Simulation summary

| crystal | space group | case | experiment | functional | remark | result |
|---|---|---|---|---|---|---|
| tetragonal KNbO₃ | - | barium on the potassium site (BaK), 1 of 8 replaced | - | DFT (LDA) | doubtful: it includes the strain energy of another functional's geometry | energy of substitution -2.71 eV |
| rutile MoO2 | P42/mnm | - | - | DFT-PBEsol | - | magnetic moment per atom 0.65 Bohr magnetons per atom |
| orthorhombic ScVSi₄(110) slab | F222, orthorhombic | film 8.3 angstroms in thickness | - | DFT-PBE | - | density of states N(E) averaged over approximately EF ± 0.2 eV 0.640 states/eV per atom |
| tetragonal LiSbO₂ | P4mm, tetragonal | two-dimensional structure, 2-layer-thick film | - | PBE0@PBE | doubtful | VBM depth below vacuum 6.16 eV |
| HfTiS₂Se₂ | - | bismuth on the hafnium site (BiHf) in a sheet, doped with 16.7% bismuth | - | DFT-PBE | - | work function Φ 5.83 eV |
| BP | - | (110) slab, t ≈ 8 Å, outermost P atoms replaced with As | - | DFT (LDA) | - | nearest-neighbor distance averaged over all atoms 1.917 Å; thickness between the outermost atoms 6.949 Å; dNN between a substituted site and the rest of the film 1.976 Å |
| Al4SiO8 | C2/m | neutral Al interstitial, 26-atom cell | - | PBE+D3(BJ) | doubtful: the moment doesn't fit the electron count, so bands are partly filled on this k-mesh | net magnetic moment of the simulation cell (spin only) 0.500 μB; maximum spin magnetic moment on a single atom 0.114 μB |
| hexagonal NbSe₂ | P6₃/mmc, hexagonal | two-dimensional structure, 1 monolayer | NbSe2 (P63/mmc): work function = 5.9 eV | PBE+D3(BJ) | - | work function Φ 5.50 eV |